How well do first-principles methods describe Yb2O2S (P-3m1)?

Lattice constant a
- expt.: 3.723 Å (La2O3 type)
- expt.: 3.722 Å (powder XRD)
- calculated, r2SCAN: 3.723 Å
- calculated, HSE06: 3.691 Å

Lattice constant c
- expt.: 6.5 Å (powder XRD)
- calculated, r2SCAN: 6.538 Å
- calculated, HSE06: 6.462 Å

Density
- expt.: 8.69 g/cm³ (X-ray)
- calculated, HSE06: 8.928 g/cm³
- calculated, r2SCAN: 8.75 g/cm³